Simulation summary

When CsPbBr3 in Amm2 (+1.2% uniaxial strain along [010]) is calculated with DFT (PBEsol), the V/N is 39.5 Å³/atom. Measurements on unstrained CsPbBr3 (Pnma) find a volume of 39.66 Å³/atom (293 K, diffraction).

When WMoN2 in P63/mmc is calculated with MACE-MPA-0 (machine-learned potential), the bulk modulus B0 is 463 GPa.